{"formula": "CrCo2Te4", "sg": "C2/m", "case": "on the lattice of CrRh2Te4", "xc": "r2SCAN", "density of states within about 0.2 eV of the Fermi level [states/eV per atom]": 0.398, "spin polarisation near the Fermi level [%]": 61.62, "largest spin moment on one atom [μB]": 3.110}
{"formula": "tetragonal MgHfPtZn", "sg": "P42/mmc", "xc": "PET-OMAD-S (machine-learned potential)", "remark": "without LO-TO splitting", "highest zone-center phonon frequency [cm⁻¹]": 283}
{"formula": "tetragonal Au2NiSn", "sg": "P4/mmm", "xc": "PBEsol+SOC", "theoretical band gap [eV]": 0.00}
{"formula": "MgZrIrCo", "sg": "F-43m", "xc": "r2SCAN", "lattice constant a [Å]": 6.277, "density [g/cm³]": 9.846, "mean distance to the nearest neighbour [Å]": 2.718}
{"formula": "tetragonal O", "sg": "I4/mmm", "case": "at 4 gigapascals", "xc": "TPSS", "density of states within about 0.2 eV of the Fermi level [states/eV per atom]": 0.362, "mean Fermi velocity [10⁵ m/s]": 5.903}
{"formula": "hexagonal V5Ge3", "sg": "P63/mcm", "case": "ε_biax = -1.5% in the (0001) plane", "xc": "PBEsol+DMFT", "theoretical band gap [eV]": 0.00, "expt.": "unstrained V5Ge3 (I4/mcm): band gap = 0 eV (metallic, no gap)"}
{"formula": "trigonal BaCrPO6", "sg": "P312", "case": "at the lattice parameters of BaMoPO6", "xc": "vdW-DF-cx", "theoretical band gap [eV]": 0.26}
{"formula": "rhombohedral Na3VTe4", "sg": "R3m", "xc": "HSE06", "theoretical smallest direct gap [eV]": 0.890, "hole mass (harmonic mean over directions) [m_e]": 0.414}
{"formula": "hexagonal Mn4CdGaC2", "sg": "P-6m2", "case": "at the lattice parameters of Mn4ZnGaC2", "xc": "BEEF-vdW", "net magnetic moment [μB per atom]": 0.98}
{"formula": "Ru2FeNiAl4", "sg": "P4mm", "xc": "PBEsol", "net magnetic moment [μB per atom]": 0.07}
{"formula": "monoclinic HfZr2PtSe8", "sg": "C2/m", "xc": "HSE06+D3(BJ)", "theoretical band gap [eV]": 0.92}
{"formula": "monoclinic Hf2PtS2Se4", "sg": "Cm", "case": "uniaxial [001] strain of -1%", "xc": "r2SCAN+D3(BJ)", "theoretical smallest direct gap [eV]": 1.216}
{"formula": "cubic W3Sn", "sg": "Pm-3n", "xc": "r2SCAN", "volume [Å³ per atom]": 16.8}
{"formula": "rhombohedral Y3Si", "sg": "R-3m", "xc": "SG4", "formation energy [eV per atom]": -0.20}
{"formula": "monoclinic Zr2Ti2CrN5", "sg": "Cm", "case": "two-up, one-down spin sequence", "xc": "r2SCAN", "volume [Å³ per atom]": 10.4}
{"formula": "Rb3AuGe4", "sg": "Pmmn", "xc": "LDA", "mean electron effective mass [electron masses]": 0.70}
{"formula": "tetragonal Ba2Lu2O5", "sg": "P4/mmm", "xc": "HISS+SOC", "mean electron effective mass [electron masses]": 0.70}
{"formula": "monoclinic Bi3SbSe2Te4", "sg": "Pm", "xc": "r2SCAN+rVV10", "volume [Å³ per atom]": 32.6}
{"formula": "Mg2Ni2Si3", "sg": "C2/m", "case": "+2% uniaxial strain along [100], other dimensions held", "xc": "LDA", "theoretical band gap [eV]": 0.00}
{"formula": "cubic CrGa", "sg": "Fd-3m", "case": "at the lattice parameters of CrAl", "xc": "r2SCAN+rVV10", "net magnetic moment [μB per atom]": 0.00}
{"formula": "theta-Al2O3", "case": "shear strain of +3.38% between the [100] and [010] directions", "xc": "mBJ", "remark": "doubtful: the differences between the cells may be largely numerical noise or rounding", "mean electron effective mass [electron masses]": 0.43}
{"formula": "orthorhombic antiperovskite Ca3SiO", "sg": "Pnma", "xc": "PET-OMat-S (machine-learned potential)", "volume [Å³ per atom]": 21.2, "expt.": "volume = 20.98 Å³/atom (diffraction)"}
{"formula": "tetragonal CoAg6Al", "sg": "P4/mmm", "case": "ε_biax = +2.25% in the (001) plane", "xc": "TM", "net magnetic moment [μB per atom]": 0.00}
{"formula": "tetragonal Rh6AgAuZn4", "sg": "I4/mmm", "xc": "PBEsol", "density of states within about 0.4 eV of the Fermi level [states/eV per atom]": 1.108, "shear modulus (Hill average) [GPa]": 66.20, "Young's modulus (Hill average) [GPa]": 178.7, "elastic constant C11 [GPa]": 309.0, "elastic constant C12 [GPa]": 100.4, "elastic constant C13 [GPa]": 184.1}
{"formula": "monoclinic ScCuSSe", "sg": "C2/m", "xc": "PET-OMAD-S (machine-learned potential)", "shear modulus (Hill average) [GPa]": 33.70, "Young's modulus (Hill average) [GPa]": 86.76, "Poisson's ratio (Hill average)": 0.287, "longitudinal speed of sound in a polycrystal [km/s]": 4.835, "transverse speed of sound in a polycrystal [km/s]": 2.641, "elastic Debye temperature [K]": 329.4}
{"formula": "Pd3Al", "sg": "P63/mmc", "xc": "PBEsol", "remark": "without LO-TO splitting", "highest zone-center phonon frequency [cm⁻¹]": 259}
{"formula": "tetragonal Y2CoNi4Si3", "sg": "P-4m2", "xc": "PBEsol", "net magnetic moment [μB per atom]": 0.21}
{"formula": "Mg2Pt9Pd", "sg": "P4/mmm", "xc": "PBEsol", "density of states within about 0.4 eV of the Fermi level [states/eV per atom]": 0.860, "shear modulus (Hill average) [GPa]": 89.52, "Young's modulus (Hill average) [GPa]": 237.8, "elastic constant C11 [GPa]": 309.8, "elastic constant C12 [GPa]": 192.9, "elastic constant C13 [GPa]": 188.9}
{"formula": "tetragonal Fe2B", "sg": "I4/mcm", "case": "ferromagnetic alignment", "xc": "PBEsol", "volume [Å³ per atom]": 8.6, "expt.": "Fe2B (I4/mcm): volume = 9.24 Å³/atom (diffraction)"}
{"formula": "C10Br8", "sg": "P21/c", "xc": "vdW-DF3-opt2", "mean electron effective mass [electron masses]": 1.38}
{"formula": "triclinic C10H14O4Pt", "sg": "P-1", "case": "ε_biax = -1.6% in the (001) plane", "xc": "HSE06+D3", "longest distance from Pt to its first shell of neighbours [Å]": 1.983, "strain normal to the (001) plane [%]": 1.119}
{"formula": "Fr2HfCl6", "sg": "P-3m1", "xc": "r2SCAN", "formation energy [eV per atom]": -2.30}